Formula & Space group & Case & Theory & Remark & Result & measured \\
\hline
Ba3NiNb2O9 & P-3m1 & -0.75% uniaxial strain along [11-20] & r²SCAN & - & maximum site-projected spin moment 1.685 μB; E_strain 0.601 meV per atom; σ (uniaxial, tension positive) -1.692 GPa & unstrained Ba3NiNb2O9 (P-3m1): ordered moment = 1.81 μB (for Ni, 2 K, neutron powder diffraction) \\
BaCa2CuO8Si2 & P-3m1 & - & MVS & - & electronic DOS in a window of about ±0.4 eV centered on the Fermi energy 0.180 states/eV per atom; electron spin polarization in an energy window around EF -100 %; maximum site-projected spin moment 0.755 μB & - \\
Nb4PbGaC2 & P-6m2 & - & v2-sregTM & - & electronic DOS in a window of about ±0.2 eV centered on the Fermi energy 0.463 states/eV per atom & - \\
CoCr & Pnma & under 5 GPa & SOGGA11 & - & electronic DOS in a window of about ±0.2 eV centered on the Fermi energy 1.314 states/eV per atom & - \\
Sn2ZnS2Se & Cmc21 & - & GGA-PBEsol & - & me* 0.51 m0 & - \\
Bi2In5P2Sb & C2 & (001)-plane biaxial strain: -1.5% & r²SCAN & - & mean atomic volume 31.6 A^3/atom & - \\
ordered Mg0.2Hg0.8S0.6Se0.4 & R3m & - & HSE12 & - & mean atomic volume 26.5 A^3/atom & - \\
Ca2MnN3 & P-1 & - & r²SCAN & doubtful & orientationally averaged effective hole mass (harmonic average) 1.131 m0 & - \\
Fe9Hf2Sc & R-3m & (0001) in-plane biaxial strain of +4.5%, no out-of-plane cell relaxation & r²SCAN & - & net magnetic moment μ 1.54 μB per atom & - \\
CuO & P42/mmc & (110)-plane biaxial strain: +0.75% & r²SCAN & - & electronic DOS in a window of about ±0.2 eV centered on the Fermi energy 0.543 states/eV per atom; mean carrier speed at the Fermi energy 3.047 10⁵ m/s; E_strain 0.516 meV per atom; mean in-plane stress (negative in compression) 0.990 GPa & - \\
ordered Cs2Cd0.5Zn0.5Pb & C2/m & - & GGA-PBEsol & - & orientationally averaged effective hole mass (harmonic average) 0.574 m0 & - \\
LiPbRhZr & F-43m & - & optB88-vdW & - & formation energy -0.46 eV atom⁻¹ & - \\
IrNb5 & Cmmm & under 4 GPa & GGA-PBEsol & - & electronic DOS in a window of about ±0.2 eV centered on the Fermi energy 0.581 states/eV per atom & - \\
NiTa5 & P63/mmc & - & OFR2 & - & electronic DOS in a window of about ±0.4 eV centered on the Fermi energy 0.900 states/eV per atom & - \\
ordered AgCl0.5I0.25Br0.25 & Aem2 & - & r²SCAN & - & me* 0.26 m0 & - \\
Fe2MgNb & Fm-3m & - & LDA & - & electronic DOS in a window of about ±0.2 eV centered on the Fermi energy 1.073 states/eV per atom; mean carrier speed at the Fermi energy 2.369 10⁵ m/s; electron spin polarization in an energy window around EF -45.10 %; maximum site-projected spin moment 0.322 μB & - \\
Hf2PtV & P4/mmm & - & RPA@r2SCAN & - & formation energy -0.53 eV atom⁻¹ & - \\
AgCuNi12Zn2 & Cmmm & - & SevenNet-0 (machine-learned potential) & without LO-TO splitting & top zone-centre optical mode 262 cm-1 & - \\
monoclinic InNbO4 & - & - & SevenNet-0 (machine-learned potential) & - & mean atomic volume 12.6 A^3/atom & volume = 11.96 Å³/atom (diffraction) \\
Al5IrPdSr & Imm2 & - & HSE & without LO-TO splitting & top zone-centre optical mode 458 cm-1 & - \\
Ce2Cl2Ge & P-3m1 & - & HSE06+D3(BJ) & - & net magnetic moment μ 0.40 μB per atom & - \\
FeRh2Sr2 & Immm & - & PET-OMat-S (machine-learned potential) & not the ground state; without LO-TO splitting & top zone-centre optical mode 195 cm-1 & - \\
CGe6PbSi6 & Cm & (001)-plane biaxial strain: -1% & PET-OMAD-S (machine-learned potential) & - & mean atomic volume 19.9 A^3/atom & - \\
CsS2Sc & P63/mmc & in the unit cell of CsTmS2 & HSE12s & - & calculated band gap 2.82 eV & - \\